Computed values

compound & space group & system & functional & remark & volume [Å³ per atom] & measured \\
\hline
V$_{5}$Ta & P-3m1 & - & OFR2 & - & 13.9 & - \\
W2FeB2 & P4/mbm & +1% uniaxial strain along [001] & TPSS & - & 10.5 & - \\
tetragonal Rh-Zn-Co-Bi compound Rh₂ZnCoBi₈ & I4/mmm & - & HSE03 & - & 25.0 & - \\
Al$_{6}$NiIrRu$_{4}$ & P4mm & - & r2SCAN & - & 13.1 & - \\
AuCu3-type YSn3 & Pm-3m & - & PET-MAD-S 1.6 (machine-learned potential) & - & 25.9 & - \\
Ni3Pt4Cu & P4/mmm & - & PBEsol & - & 12.9 & - \\
CrMoRu6 & P-6m2 & +3% uniaxial strain along [11-20] & LDA & - & 13.3 & - \\
InCsCl$_{3}$ & Pm-3m & - & LDA & - & 29.5 & - \\
Cu$_{2}$Pt$_{3}$Al$_{2}$ & R3m & - & EAM (force field) & doubtful: it relaxed to a cell whose proportions differ from the given one's by over 8% & 14.4 & - \\
CdIn$_{6}$Sr$_{2}$ & P-3m1 & - & MACE-MPA-0 (machine-learned potential) & - & 28.8 & - \\
Ga$_{2}$ScBN$_{4}$ & R3m & - & HSE06 & - & 10.7 & - \\
MgYCu2 & P63/mmc & - & SOGGA11 & - & 19.9 & - \\
Ru4Si3Ge & R3 & -2.4% uniaxial strain along [1-100] & PBEsol & - & 13.1 & - \\
ZrPtS4 & P-1 & - & HSE06+D3 & - & 21.5 & - \\
Ag3HfRh8 & P3m1 & - & r2SCAN+SOC & - & 15.7 & - \\
ZnLiNaS$_{2}$ & P3m1 & +0.75% biaxial strain in the (0001) plane & BLYP+D3 & - & 18.4 & - \\
Sr2Y2O5 & P4/mmm & - & r2SCAN & - & 16.9 & - \\
BiIn$_{2}$Pd$_{4}$Zr$_{4}$Sb & I-4 & +1.5% biaxial strain in the (001) plane & r2SCAN & - & 22.1 & - \\
NiGaSe2 & P-4m2 & - & PBEsol & - & 20.6 & - \\
α-niobium dioxide & I4$_{1}$/a & - & PBEsol & - & 11.6 & volume 11.68 Å³/atom (diffraction) \\
CO (carbon monoxide) & Pnma & at 1 GPa & r2SCAN+D3(BJ) & - & 17.0 & - \\
YOI (yttrium oxyiodide) & R-3m & -1.2% biaxial strain in the (0001) plane & r2SCAN+D3(BJ) & - & 23.0 & - \\
AgCuTiF$_{8}$ & P3m1 & at 4 GPa & MACE-MPA-0 (machine-learned potential) & - & 13.0 & - \\
AgRu2Al3In & Amm2 & +3.6% biaxial strain in the (001) plane & PBEsol & - & 15.8 & - \\